alpha-anhydrous cadmium sulfate was studied in SevenNet-l3i5 (machine-learned potential), where its volume equals 13.1 Å³/atom. In the lab, it shows a volume of 12.12 Å³/atom (diffraction).

The (11-20) surface of CaInAlO4 in R3m (5.1 Å film) was studied in GGA-PBE (remark: doubtful: it includes the strain energy of another functional's geometry), where its surface energy equals 0.67 J/m2.